α-WB (space group I41/amd) was studied in DFT (r2SCAN), where its lattice constant a equals 3.133 Å, its lattice constant c equals 16.90 Å, its density equals 15.59 g/cm³, its mean distance to the nearest neighbour equals 2.103 Å, its shortest distance from B to its first shell of neighbours equals 1.887 Å and its longest distance from B to its first shell of neighbours equals 1.887 Å. Measurements on it find a = 3.115, c = 16.92 Å (α-MoB type, tetragonal) and a density of 15730 kg/m³, or 15.73 g/cm³ (tetragonal).

Within DFT (r2SCAN), rock-salt InP (space group Fm-3m) is found to have a lattice constant a of 5.496 Å, a density of 5.832 g/cm³, a mean distance to the nearest neighbour of 2.748 Å, a shortest distance from P to its first shell of neighbours of 2.748 Å and a longest distance from P to its first shell of neighbours of 2.748 Å. Experimentally, InP (cubic -43m, F-43m) has a density of 4787 kg/m³.

Fe₆PtPdNi₂ (space group P4mm) (biaxially strained by -1.5% in the (001) plane) was studied in DFT (PBEsol), where its lattice constant a equals 2.610 Å, its lattice constant c equals 17.42 Å, its density equals 10.55 g/cm³, its mean distance to the nearest neighbour equals 2.491 Å, its shortest distance from Ni to its first shell of neighbours equals 2.451 Å and its longest distance from Ni to its first shell of neighbours equals 2.610 Å.

wurtzite GeC (biaxially strained by -0.75% in the (0001) plane) was studied in DFT (PBEsol), where its lattice constant a equals 3.193 Å, its lattice constant c equals 5.303 Å, its density equals 6.003 g/cm³, its mean distance to the nearest neighbour equals 1.962 Å, its shortest distance from C to its first shell of neighbours equals 1.962 Å and its longest distance from C to its first shell of neighbours equals 1.982 Å.

Within hybrid DFT (HSE06), RbPbRhF₆ (space group F4̄3m) (under 4 GPa pressure) is found to have a lattice constant a of 7.980 Å, a density of 6.659 g/cm³, a mean distance to the nearest neighbour of 2.147 Å, a shortest distance from Rh to its first shell of neighbours of 1.954 Å, a longest distance from Rh to its first shell of neighbours of 1.954 Å and a change in volume of -7.442 %.

Within DFT (PBEsol), Mn₂Fe₃Pt₃ (space group R3m) (remark: doubtful: the run may have ended in a false, metastable or unconverged electronic or spin state) is found to have a lattice constant a of 2.710 Å, a lattice constant c of 50.74 Å, a density of 13.31 g/cm³, a mean distance to the nearest neighbour of 2.596 Å, a shortest distance from Pt to its first shell of neighbours of 2.643 Å and a longest distance from Pt to its first shell of neighbours of 2.710 Å.

Na₂ZnSiSe₄ (space group I4̄) (under 2 GPa pressure) was studied in hybrid DFT (HSE06), where its lattice constant a equals 6.622 Å, its lattice constant c equals 8.835 Å, its density equals 3.903 g/cm³, its mean distance to the nearest neighbour equals 2.435 Å, its shortest distance from Na to its first shell of neighbours equals 2.782 Å and its longest distance from Na to its first shell of neighbours equals 2.973 Å.

Sc₃Hf₂N₄ (space group R3̄m) (uniaxially strained by -1% along [0001]) was studied in DFT (r2SCAN), where its lattice constant a equals 3.203 Å, its lattice constant c equals 38.98 Å, its density equals 7.881 g/cm³, its mean distance to the nearest neighbour equals 2.238 Å, its shortest distance from Sc to its first shell of neighbours equals 2.221 Å and its longest distance from Sc to its first shell of neighbours equals 2.258 Å.

Within DFT (r2SCAN), Zr₃Ga₄ (space group Immm) (biaxially strained by -0.5% in the (001) plane) is found to have a lattice constant a of 3.803 Å, a lattice constant b of 3.890 Å, a lattice constant c of 17.50 Å, a density of 7.089 g/cm³, a mean distance to the nearest neighbour of 2.585 Å and a shortest distance from Zr to its first shell of neighbours of 2.800 Å.

Sr2LuBiO6 (space group C2/m) (-1.6% biaxial strain in the (010) plane) was studied in hybrid DFT (HSE06), where its lattice constant a equals 10.02 Å, its lattice constant b equals 5.983 Å, its lattice constant c equals 5.833 Å, its density equals 7.616 g/cm³, its mean distance to the nearest neighbour equals 2.160 Å and its shortest distance from Lu to its first shell of neighbours equals 2.179 Å.

Within hybrid DFT (HSE06), Ga₂TaSbO₈ (space group Cmmm) (under 12 GPa pressure) is found to have a lattice constant a of 6.321 Å, a lattice constant b of 6.460 Å, a lattice constant c of 6.061 Å, a density of 7.650 g/cm³, a mean distance to the nearest neighbour of 1.941 Å and a shortest distance from Ga to its first shell of neighbours of 1.949 Å.

Within r²SCAN+D3(BJ), C₃H₆NSb (space group C2/c) (under 1 GPa pressure) is found to have a lattice constant a of 10.60 Å, a lattice constant b of 6.034 Å, a lattice constant c of 15.73 Å, a density of 2.497 g/cm³, a mean distance to the nearest neighbour of 1.195 Å and a shortest distance from H to its first shell of neighbours of 1.085 Å. In experiments on C3H6NSb (C2/c), a = 11.313, b = 6.175, c = 16.701 Å (single crystal, 173 K, single-crystal X-ray diffraction, on the paper's own axes).

Within hybrid DFT (HSE06), ordered Zn₀.₇₅Hg₀.₂₅Se (space group Pmm2) (atomic ordering with Pmm2 symmetry) is found to have a lattice constant a of 4.099 Å, a lattice constant b of 8.228 Å, a lattice constant c of 5.827 Å, a density of 6.021 g/cm³ and a mean distance to the nearest neighbour of 2.492 Å.

Within r²SCAN+D3(BJ), W₂TiS₂Se₄ (space group P3m1) (uniaxially strained by -2.4% along [112̄0]) is found to have a lattice constant a of 3.303 Å, a lattice constant c of 19.58 Å, a density of 7.252 g/cm³, a mean distance to the nearest neighbour of 2.485 Å, a shortest distance from S to its first shell of neighbours of 2.415 Å and a longest distance from S to its first shell of neighbours of 2.429 Å.

Within hybrid DFT (HSE06), RbCdCl₂Br (space group P4/mmm) (uniaxially strained by +2% along [001]) is found to have a lattice constant a of 5.221 Å, a lattice constant c of 5.656 Å, a density of 3.755 g/cm³, a mean distance to the nearest neighbour of 2.870 Å, a shortest distance from Cd to its first shell of neighbours of 2.611 Å and a longest distance from Cd to its first shell of neighbours of 2.828 Å.

Within DFT (r2SCAN), Y2CuAgSe4 (space group Pm) is found to have a lattice constant a of 6.602 Å, a lattice constant b of 4.149 Å, a lattice constant c of 7.205 Å, a density of 5.596 g/cm³, a mean distance to the nearest neighbour of 2.573 Å and a β of the conventional cell of 90.46 °.

Sc₂SeTe₂ (space group R3̄m) was studied in r²SCAN+rVV10, where its lattice constant a equals 3.995 Å, its lattice constant c equals 29.79 Å, its density equals 5.130 g/cm³, its mean distance to the nearest neighbour equals 2.826 Å, its shortest distance from Sc to its first shell of neighbours equals 2.817 Å and its longest distance from Sc to its first shell of neighbours equals 2.865 Å.

Sc₃GaAl₂N₆ (space group Cm) (uniaxially strained by +0.8% along [001]) was studied in DFT (r2SCAN), where its lattice constant a equals 11.39 Å, its lattice constant b equals 3.346 Å, its lattice constant c equals 7.759 Å, its density equals 3.872 g/cm³, its mean distance to the nearest neighbour equals 1.965 Å and its shortest distance from Sc to its first shell of neighbours equals 2.033 Å.

Within DFT (r2SCAN), Cd4ZnSTeSe3 (space group C2) (+2.4% uniaxial strain along [010]) is found to have a lattice constant a of 6.003 Å, a lattice constant b of 31.21 Å, a lattice constant c of 6.010 Å, a density of 5.377 g/cm³, a mean distance to the nearest neighbour of 2.594 Å and a shortest distance from Cd to its first shell of neighbours of 2.562 Å.

ordered Hf₀.₅Zr₀.₅Se₁.₇₅Te₀.₂₅ (space group Cm) was studied in r²SCAN+D3(BJ), where its lattice constant a equals 26.05 Å, its lattice constant b equals 3.791 Å, its lattice constant c equals 6.571 Å, its density equals 6.452 g/cm³, its mean distance to the nearest neighbour equals 2.687 Å and its β of the conventional cell equals 104.6 °.

Within DFT (PBEsol), SmAuGe (space group Cmc2₁) is found to have a lattice constant a of 4.436 Å, a lattice constant b of 7.688 Å, a lattice constant c of 7.697 Å, a density of 10.63 g/cm³ and a mean distance to the nearest neighbour of 2.752 Å.

Within DFT (PBEsol), Ni₃Cu₅ (space group P4mm) is found to have a lattice constant a of 3.522 Å, a lattice constant c of 7.073 Å, a density of 9.344 g/cm³ and a mean distance to the nearest neighbour of 2.471 Å.

Within DFT (r2SCAN), Cr2Mn (space group C2/m) (+1.5% biaxial strain in the (010) plane) is found to have a lattice constant a of 8.968 Å, a lattice constant b of 2.774 Å, a lattice constant c of 5.701 Å, a density of 7.851 g/cm³, a mean distance to the nearest neighbour of 2.423 Å and a shortest distance from Cr to its first shell of neighbours of 2.420 Å.

ordered TiW₀.₅Mo₀.₅Co₄ (space group P3m1) (under 1.5 GPa pressure) was studied in DFT (PBEsol), where its lattice constant a equals 4.629 Å, its lattice constant c equals 7.530 Å, its density equals 10.07 g/cm³, its mean distance to the nearest neighbour equals 2.418 Å, its shortest distance from W to its first shell of neighbours equals 2.683 Å and its longest distance from W to its first shell of neighbours equals 2.820 Å.

Within DFT (r2SCAN), Ba3SrNb2O9 (space group P63/mmc) is found to have a lattice constant a of 6.022 Å, a lattice constant c of 15.90 Å, a density of 5.518 g/cm³, a mean distance to the nearest neighbour of 2.158 Å, a shortest distance from Nb to its first shell of neighbours of 1.876 Å and a longest distance from Nb to its first shell of neighbours of 1.876 Å. Experiment gives Ba3SrNb2O9 (P63/mmc) a = 6.064, c = 15.38 Å (diffraction).

BiNbO₄ (space group C2/c) (biaxially strained by -1.5% in the (010) plane) was studied in hybrid DFT (HSE06), where its lattice constant a equals 7.033 Å, its lattice constant b equals 11.39 Å, its lattice constant c equals 5.006 Å, its density equals 7.874 g/cm³, its mean distance to the nearest neighbour equals 1.958 Å and its shortest distance from O to its first shell of neighbours equals 1.861 Å. In experiments on unstrained BiNbO4 (phase not stated), the density is 7.297 g/cm³ (from XRD lattice parameters).

Ta₈NbV₅ (space group Pm) (uniaxially strained by -1% along [100]) was studied in DFT (r2SCAN), where its lattice constant a equals 6.885 Å, its lattice constant b equals 4.567 Å, its lattice constant c equals 7.887 Å, its density equals 12.98 g/cm³, its mean distance to the nearest neighbour equals 2.669 Å and its shortest distance from Nb to its first shell of neighbours equals 2.686 Å.

PtSi₂ (space group C2/m) was studied in DFT (r2SCAN), where its lattice constant a equals 8.154 Å, its lattice constant b equals 3.785 Å, its lattice constant c equals 7.174 Å, its density equals 8.871 g/cm³, its mean distance to the nearest neighbour equals 2.410 Å and its β of the conventional cell equals 121.8 °.

Within DFT (PBEsol), Cu₂PbS₂Te (space group Imm2) (under 0.5 GPa pressure) is found to have a lattice constant a of 3.890 Å, a lattice constant b of 13.42 Å, a lattice constant c of 5.211 Å, a density of 6.420 g/cm³, a mean distance to the nearest neighbour of 2.373 Å and a shortest distance from Cu to its first shell of neighbours of 2.195 Å.

Within DFT (r2SCAN), In₇P₂As₃Sb₂ (space group R3m) (uniaxially strained by +1.5% along [0001]) is found to have a lattice constant a of 4.353 Å, a lattice constant c of 76.23 Å, a density of 5.312 g/cm³, a mean distance to the nearest neighbour of 2.649 Å, a shortest distance from Sb to its first shell of neighbours of 2.761 Å and a longest distance from Sb to its first shell of neighbours of 2.857 Å.

Mn₇Ga₂O₆ (space group C2/m) was studied in DFT (r2SCAN), where its lattice constant a equals 17.38 Å, its lattice constant b equals 2.961 Å, its lattice constant c equals 7.398 Å, its density equals 5.599 g/cm³, its mean distance to the nearest neighbour equals 2.073 Å and its β of the conventional cell equals 105.0 °.

In₃Ga₄P₃Sb₄ (space group R3m) (uniaxially strained by +0.75% along [0001]) was studied in DFT (r2SCAN), where its lattice constant a equals 4.254 Å, its lattice constant c equals 74.29 Å, its density equals 5.148 g/cm³, its mean distance to the nearest neighbour equals 2.566 Å, its shortest distance from P to its first shell of neighbours equals 2.374 Å and its longest distance from P to its first shell of neighbours equals 2.593 Å.